Calculated properties

LaTh3N5 (P3m1), interstitial H
functional: the study of a defect (r²SCAN, against HSE06's band edges)
defect's formation energy in mid-gap, under the growth that favours it: 0.28 eV

trigonal In₃Pt₂ (P3̄m1, #164)
functional: DFT (r2SCAN)
density: 12.13 g/cm³
cohesive energy: 4.31 eV/atom
states at Fermi level: 0.204 per eV per atom

trigonal InAcGe (P3m1, #156), (112̄2)-oriented surface
functional: DFT (r2SCAN)
surface energy: 0.79 J/m²

Al2In2As3Sb on AlGa3Sb4 at +0% strain, cation first
functional: VASP (LAK)
remark: positive if it keeps its carrier in the second material
valence band offset: 0.435 eV
conduction band offset: -0.357 eV

CuNbS2 (P63mc)
functional: DFT (r2SCAN)
volume: 16.4 Å³ per atom

rhombohedral SnSi₄O₂₅As₆ (R3̄, #148), neutral O vacancy, oxygen chemical potential at its upper limit
functional: DFT (r2SCAN)
formation energy: 2.21 eV

tetragonal PbRh₃Sc₂ (P4/mmm, #123)
functional: r²SCAN+rVV10
magnetic moment: 0.00 μB per atom

orthorhombic HAsO₂ (Cmm2, #35)
functional: DFT (r2SCAN)
electronic permittivity by r2SCAN: 3.23

trigonal PbS₂O₆F₂ (P3̄, #147)
functional: G0W0@r²SCAN
theoretical band gap by G0W0: 7.31 eV

tetragonal Rh₂SmB₂C (I4/mmm, #139)
functional: DFT (r2SCAN)
formation energy: -0.68 eV per atom

orthorhombic PtIrSi (Pnma, #62), (212)-oriented surface
functional: DFT (r2SCAN)
work function: 5.13 eV

monoclinic TlOCl (C2/m, #12)
functional: r²SCAN+rVV10
magnetic moment: 0.00 μB per atom

L12 Al₃Sc
functional: DFT (r2SCAN)
density: 3.06 g/cm³
energy above competing phases: -83 meV/atom
cohesive energy: 4.18 eV/atom
states at Fermi level: 0.30 per eV per atom
observed: density 3.032 g/cm³ (X-ray density)

hexagonal Mo₂CBi₂ (P6₃/mmc, #194), (0001)-oriented surface
functional: DFT (r2SCAN)
work function: 3.96 eV

NaAcTe2 (Fm-3m)
functional: r²SCAN+rVV10
theoretical least direct gap: 0.97 eV

CuTiN2 (P63/mmc), (11-22) surface, another cut
functional: DFT (r2SCAN)
surface energy: 0.16 J/m²

monoclinic NaN₃
functional: r²SCAN+rVV10
volume: 13.5 Å³ per atom

crystal of GaAs with zinc doping of 10^20.25 per cm³, thermally annealed at 475 °C following 1000 °C growth at anion share 0.7 under hydrogen at 10^−1 bar
functional: VASP (PBEsol with hybrid band edges)
log10 of the holes per cm³: 20.19
acceptor level: 0.0223 eV
log10 of the compensating charge per cm³: 19.12
supersaturation: -0.0935 eV

monoclinic CdPbI₄ (C2/m, #12), (100)-oriented surface
functional: r²SCAN+rVV10
ionization energy: 6.33 eV

InF3 (R-3c)
functional: r²SCAN+rVV10
density: 5.11 g/cm³
cohesive energy: 4.16 eV/atom
observed: density 4.39 g/cm³ (hexagonal, 298 K), cohesive energy 4.31 eV per atom (heats of formation)

orthorhombic HfCuTlS₃ (Cmcm, #63)
functional: r²SCAN+rVV10
density: 7.18 g/cm³
energy above competing phases: -74 meV/atom
cohesive energy: 4.90 eV/atom

tetragonal Ir₂NaAs₂ (I4/mmm, #139), (001)-oriented surface
functional: DFT (r2SCAN)
work function: 1.97 eV

tetragonal GaAcGe (I4̄m2, #119)
functional: DFT (r2SCAN)
volume: 25.7 Å³ per atom

tetragonal GaMg₂ (I4/mmm, #139)
functional: DFT (r2SCAN)
volume: 20.1 Å³ per atom
observed: GaMg2 (P-62c): volume 20.15 Å³/atom (diffraction)

20-µm-thick diamond-cubic carbon drift layer doped at 2×10¹⁵ cm⁻³
functional: Quantum ESPRESSO (PBE)
breakdown voltage: 3590 V
field at which electrons ionise 10⁴ times per cm: 5.72 MV/cm
holes' ionisation threshold: 6.30 eV

trigonal TiLaSbO₆ (P312, #149), (21̄1̄2)-oriented surface, against: Si
functional: HSE06, with the vacuum from r²SCAN+rVV10
ionisation energy by HSE06: 8.35 eV
electron affinity by HSE06: 3.64 eV

orthorhombic TiLi₄S₄ (I222, #23)
functional: r²SCAN+rVV10
volume: 19.4 Å³ per atom

rhombohedral Bi₂LiRbO₆ (R3, #146)
functional: DFT (r2SCAN)
volume: 18.2 Å³ per atom

PrYThAl4 (Imm2)
functional: DFT (r2SCAN)
volume: 25.6 Å³ per atom

monoclinic Sm₂O₆S (C2/c, #15), element: O, temperature: 1200, vacancies: 2
functional: PET-OMat corrected by r²SCAN, by classical dynamics
remark: an upper limit
log10 of O's tracer diffusion coefficient (or its upper limit) at 1200 K with 2% of its sites empty, in dynamics under a potential corrected by DFT: -8.31 cm²/s
log ionic conductivity of O (or its upper limit) at 1200 K with 2% of its sites empty: -2.82 log₁₀ of S/cm

As/F/Sb-terminated Ge(111) surface (1/3 coverage each) at a strain of +3%
functional: DFT (PBEsol)
remark: counted from the hydrogen-terminated face
added surface stress: 0.168 N/m

YNiSi (P4/nmm)
functional: DFT (r2SCAN)
formation energy: -0.81 eV per atom